- MgO2 in Pa-3, compare: mixture: PBEsol band gap calculated with the PBEsol functional 3.96 eV; vs observed: MgO2 (Pa-3): optical gap 4.41 eV (nanostructure, UV-Vis absorption)
- Cs4FeN2I2 in Immm: r2SCAN+rVV10 enthalpy of formation -0.79 eV atom⁻¹